Computed values

Compound  Symmetry  Case  Theory  Remark  Mean atomic volume [A^3/atom]  experimental value
Sn2V2CGe3  Pmm2  -  DFT (r2SCAN)  doubtful: it relaxed to a cell whose proportions differ from the given one's by over 8%  22  -
Rh6CuNiAl4 intermetallic  I4/mmm  -  PET-OMat-S (machine-learned potential)  -  13  -
AlNiCu intermetallic  Imma  -  DFT (PBEsol)  -  12  -
MnPt2Ni2 intermetallic  C2/m  -  r²SCAN+rVV10  -  13  -
MoMn3Ge2C2  P3m1  -  r²SCAN+rVV10  -  12  -
Hf2AlC MAX phase  P63/mmc  -  DFT (PBEsol)  -  16  -
Lu2RhNi  P4/mmm  -  hybrid DFT (HSE06)  -  18  -
NiAgIn2 intermetallic  P-3m1  -  DFT (r2SCAN)  -  20  -
ordered In0.5Ga0.5N  P-4m2  (100) plane strained biaxially by +2%  DFT (r2SCAN)  -  14  -
ordered Hf0.5Zr0.5O2  P-4m2  under 10 GPa pressure  PET-MAD-S 1.6 (machine-learned potential)  -  11  -
scandium aluminum indium oxide Sc2AlInO6  P21/c  -  DFT (r2SCAN)  -  11  -
Nb2AlC MAX phase  P63/mmc  -  TM  -  14  -
ordered CaS0.5Te0.5  P4/mmm  -  WC  -  27  -
L10 AuCu  -  uniaxial [100] strain of +1%  hybrid DFT (HSE06)  -  15  unstrained AuCu (P4/mmm): volume 14.39 Å³/atom (diffraction)
VAg3 intermetallic  Pm-3m  -  r²SCAN+rVV10  -  17  -
Z-phase TaCrN  P4/nmm  -  HSE12s  -  11  -
Ti2PdNiZn2In2  P-4m2  -  DFT (r2SCAN)  -  16  -
Hf2MnFeRu4 intermetallic  I4/mmm  -  DFT (r2SCAN)  -  15  -
VTi3Si2Ge2  Pmmm  -  DFT (PBEsol)  -  14  -
rhombohedral Se  R-3  at 6 GPa  vdW-DF3-opt2  -  22  Se (R-3) at ambient pressure: volume 27.51 Å³/atom (diffraction)
TiIrZnAl intermetallic  F-43m  -  DFT (r2SCAN)  -  14  -
magnesium tungsten oxide MgWO4  I41/a  -  DFT (r2SCAN)  -  11  MgWO4 (P2/c): volume 10.98 Å³/atom (diffraction)
Zr4N2TeSe  P-6m2  -  AM05  -  16  -
K2NaH2F  Cm  (001) plane strained biaxially by +1.2%  PET-MAD-S 1.6 (machine-learned potential)  -  19  -
L21 ZrPd2Sn  -  -  DFT (PBEsol)  -  18  -
TaNbAl intermetallic  I4mm  -  DFT (r2SCAN)  -  17  -
elpasolite Cs2KScCl6  Fm-3m  -  DFT (LDA)  -  29  -
2H-TaSe2  P63/mmc  uniaxial [1-100] strain of +1.6%  r²SCAN+D3(BJ)  -  22  unstrained TaSe2 (P63/mmc): volume 21.58 Å³/atom (diffraction)
AgIn3Sb2Te2  P-4m2  +2% biaxial strain in the (001) plane  GAM  -  39  -
barium zirconium titanium oxide Ba2ZrTiO6  Fm-3m  uniaxial [111] strain of +1.5%  rigid-ion Morse (force field)  -  14  -
Ag2GeTeO6  R3  -  DFT (r2SCAN)  -  13  -
HfAl5 intermetallic  Cmmm  -  DFT (r2SCAN)  -  17  -